Compound, Symmetry, Case, Functional, Remark, Result, measured
TiOCl, "Pmmn, #59", -, rev-vdW-DF2, -, volume 16.1 Å³ per atom, volume = 17.06 Å³/atom (diffraction)
Nb2AlC MAX phase, "P6_3/mmc, #194", "neutral Al on the C site (Al_C), 32-atom host supercell, chemical potentials taken from the elemental phases", PET-MAD-S 1.6 (machine-learned potential), -, formation energy 6.14 eV, -
InSbTe3, "R3m, #160", "sheet, 3L", RPBE+D3, doubtful, density of states within about 0.2 eV of the Fermi level 0.141 states/eV per atom, -
CuZnAsBr, "R3m, #160", -, PBE+D3(BJ), without LO-TO splitting, highest zone-center phonon 263 cm⁻¹, -